Simulation summary

[r2SCAN+U] BaTi4O6 (P4/mmm): volume = 12.2 Å³/atom
[r²SCAN] copper zirconium selenide (Cu₂ZrSe₃) (C2/m, #12): volume = 21.2 Å³/atom
[HSE06] cesium chromium niobium oxide (Cs₂₄Cr₇NbO₂₈) (P1, #1): volume = 24.2 Å³/atom
[r2SCANh] ZrTi12Sn3O32 (C2): volume = 10.6 Å³/atom
[r²SCAN] hafnium zinc nitride (Hf₂ZnN) (Cmcm, #63): volume = 15.0 Å³/atom
[PBEsol] hafnium niobium carbide (HfNb₅C₆) (C2/m, #12): volume = 11.2 Å³/atom
[r2SCAN+rVV10] Zn₂SbI (I4̄2d, #122): volume = 30.4 Å³/atom
[HSE06+D3] silver aluminum tin telluride (AgAlSnTe₄) (I4̄, #82): volume = 31.2 Å³/atom
[r²SCAN] CdSO3 (P21/c): volume = 13.9 Å³/atom
[r²SCAN] Ca5Al5Bi (P-6m2): volume = 25.6 Å³/atom
[r2SCAN+rVV10] NaCuTe (P4/nmm): volume = 22.1 Å³/atom; vs experiment: volume = 22.73 Å³/atom (diffraction)
[r²SCAN] intermetallic Zr₅Al₃ (I4/mcm, #140): volume = 20.7 Å³/atom
[r2SCAN+rVV10] ordered Ga₀.₂₅Al₀.₇₅Sb (I4̄2m, #121): volume = 29.0 Å³/atom
[r²SCAN] intermetallic Ta₁₁In₄ (P2/m, #10): volume = 18.7 Å³/atom
[r²SCAN] silver antimonide (AgSb₂) (C2/c, #15): volume = 27.9 Å³/atom
[r2SCAN+rVV10] Mg₂InSbN₄ (Pmn2₁, #31): volume = 13.8 Å³/atom
[r²SCAN] bismuth oxysulfide (Pnnm, #58): volume = 18.1 Å³/atom
[r²SCAN] magnesium hexafluorostannate (R3̄, #148): volume = 13.4 Å³/atom
[r2SCAN+D4] Al2Si2O5(OH)4 (Cc): volume = 9.5 Å³/atom; vs experiment: volume = 9.67 Å³/atom (diffraction)
[HSE06] orthorhombic lanthanum yttrium oxide (Pnma, #62): volume = 15.2 Å³/atom
[r2SCAN+D4] ScGeSe3 (Cmc21): volume = 24.1 Å³/atom
[r²SCAN] bismuth aluminum selenide (BiAl₂Se₄) (P4/nnc, #126): volume = 28.0 Å³/atom
[r²SCAN] FeCo2 (P4/mmm): volume = 11.3 Å³/atom
[r²SCAN] intermetallic ReOs (Pmma, #51), no spin: volume = 14.3 Å³/atom
[HSE06] lithium hexafluorostannate (P4₂/mnm, #136): volume = 11.5 Å³/atom
[r²SCAN] Sc₂₀Si₄CS₁₆ (P4̄, #81), no spin: volume = 18.3 Å³/atom
[r2SCAN+rVV10] CsCl2F (R3m): volume = 26.5 Å³/atom
[r2SCAN+rVV10] potassium rhodium arsenide (KRh₄As₁₂) (Im3̄, #204): volume = 18.4 Å³/atom
[r²SCAN] zirconium palladium silicide (ZrPdSi) (Pnma, #62): volume = 16.4 Å³/atom
[r2SCAN+rVV10] protactinium dicarbide (I4/mmm, #139): volume = 13.2 Å³/atom
[r²SCAN] Ba2DySbO6 (Fm-3m): volume = 15.0 Å³/atom; vs experiment: volume = 14.98 Å³/atom (diffraction)
[r²SCAN] Ba2Ni3N2 (Aea2), no spin: volume = 19.3 Å³/atom